Formula & Symmetry & experimental value & Theory & Remark & Result \\
\hline
strontium nickelate & P6$_{3}$mc & - & r2SCAN+U & - & electronic dielectric constant 5.57; lattice contribution to the static dielectric constant 14.2; n 2.36; n$_{max}$ − n$_{min}$ 0.695; reflectance in the transparent region below the gap 0.164; electronic polarisability 8.63 Å³ per formula unit \\
BaSc2S4 & Pnma & - & HSE06 & - & electronic dielectric constant 6.00; n 2.45; n$_{max}$ − n$_{min}$ 0.086; reflectance in the transparent region below the gap 0.177; electronic polarisability 23.9 Å³ per formula unit \\
lead sulphite & P2$_{1}$/m & refractive index 2.052 (at 589 nm, immersion liquids) & HSE06 & - & electronic dielectric constant 3.96; n 1.99; n$_{max}$ − n$_{min}$ 0.038; reflectance in the transparent region below the gap 0.110; electronic polarisability 8.74 Å³ per formula unit \\
Sr2PtIrO6 & C2/m & - & r2SCAN and HSE06 & - & electronic dielectric constant 9.71; lattice contribution to the static dielectric constant 10.2; n 3.12; n$_{max}$ − n$_{min}$ 1.126; reflectance in the transparent region below the gap 0.264; electronic polarisability 24.1 Å³ per formula unit \\
zinc thioindate & R3m & ZnIn2S4 (layered): electronic permittivity 6 (in the basal plane, 300 K, infrared) & r2SCAN and r2SCAN+rVV10 & - & electronic dielectric constant 6.87; lattice contribution to the static dielectric constant 5.09; n 2.62; n$_{max}$ − n$_{min}$ 0.120; reflectance in the transparent region below the gap 0.200; electronic polarisability 25.1 Å³ per formula unit \\
FeAs$_{2}$O & Pmc2$_{1}$ & - & r2SCAN+rVV10 and PBEsol+U & - & electronic dielectric constant 9.77; lattice contribution to the static dielectric constant 2.38; n 3.12; n$_{max}$ − n$_{min}$ 0.600; reflectance in the transparent region below the gap 0.265; electronic polarisability 13.6 Å³ per formula unit \\
Na$_{2}$SnTeO$_{6}$ & P2$_{1}$/c & - & HSE06 & - & electronic dielectric constant 3.66; n 1.91; n$_{max}$ − n$_{min}$ 0.010; reflectance in the transparent region below the gap 0.098; electronic polarisability 12.8 Å³ per formula unit \\
tungstia & Pbcm & WO3 (P21/c): electronic permittivity 5 (300 K), refractive index 2.5 (single crystal, 298 K, mean of principal indices, modified Chaulnes method), size of the birefringence 0.42 (single crystal, 298 K, maximum birefringence, modified Chaulnes method) & HSE06 & - & electronic dielectric constant 4.75; n 2.18; n$_{max}$ − n$_{min}$ 0.263; reflectance in the transparent region below the gap 0.138; electronic polarisability 7.40 Å³ per formula unit \\
dicesium telluride & Pnma & - & r2SCAN and r2SCAN+rVV10 & - & electronic dielectric constant 4.09; lattice contribution to the static dielectric constant 4.66; n 2.02; n$_{max}$ − n$_{min}$ 0.058; reflectance in the transparent region below the gap 0.115; electronic polarisability 17.7 Å³ per formula unit \\
anti-CdCl2-type Cs2O & R-3m & - & r2SCAN and r2SCAN+rVV10 & - & electronic dielectric constant 4.10; lattice contribution to the static dielectric constant 6.73; n 2.03; n$_{max}$ − n$_{min}$ 0.083; reflectance in the transparent region below the gap 0.115; electronic polarisability 11.6 Å³ per formula unit \\
copper(II) metavanadate & P$\bar{1}$ & - & PBEsol+U & - & electronic dielectric constant 5.21; lattice contribution to the static dielectric constant 7.03; n 2.28; n$_{max}$ − n$_{min}$ 0.221; reflectance in the transparent region below the gap 0.153; electronic polarisability 15.8 Å³ per formula unit \\
Na$_{3}$SiO$_{3}$(OH)·H$_{2}$O & P2$_{1}$/c & - & HSE06 & - & electronic dielectric constant 2.27; n 1.51; n$_{max}$ − n$_{min}$ 0.037; reflectance in the transparent region below the gap 0.041; electronic polarisability 8.83 Å³ per formula unit \\
germanium(II) sulfide & P4/nmm & GeS (Pnma): electronic permittivity 14.8 (along c), refractive index 3.267 (at 589 nm) & r2SCAN and r2SCAN+rVV10 & has imaginary modes & electronic dielectric constant 22.5; n 4.74; n$_{max}$ − n$_{min}$ 1.850; reflectance in the transparent region below the gap 0.425; electronic polarisability 8.66 Å³ per formula unit; wavenumber of the highest-lying longitudinal polar phonon 309 1/cm \\
NaLaNiWO$_{6}$ & P2$_{1}$/m & - & r2SCAN+U and HSE06 & has imaginary modes & electronic dielectric constant 4.37; n 2.09; n$_{max}$ − n$_{min}$ 0.073; reflectance in the transparent region below the gap 0.125; electronic polarisability 15.1 Å³ per formula unit; wavenumber of the highest-lying longitudinal polar phonon 905 1/cm \\
Ba3SrCa2Mo2O12 & P-4m2 & - & r2SCAN & has imaginary modes & electronic dielectric constant 4.41; n 2.10; n$_{max}$ − n$_{min}$ 0.000; reflectance in the transparent region below the gap 0.126; electronic polarisability 37.0 Å³ per formula unit; wavenumber of the highest-lying longitudinal polar phonon 812 1/cm \\
Ga8As7P & F-43m & GaAs0.875P0.125 (alloy, F-43m): refractive index 3.26 (polycrystal, at 2070 nm, 300 K, Se- or Te-doped, n~1e18 cm-3); GaP0.125As0.875 (alloy): electronic permittivity 10.231 (single crystal, 87 K, infrared optical measurement) & r2SCAN & - & electronic dielectric constant 11.3; lattice contribution to the static dielectric constant 1.98; n 3.36; n$_{max}$ − n$_{min}$ 0.000; reflectance in the transparent region below the gap 0.293; electronic polarisability 66.3 Å³ per formula unit \\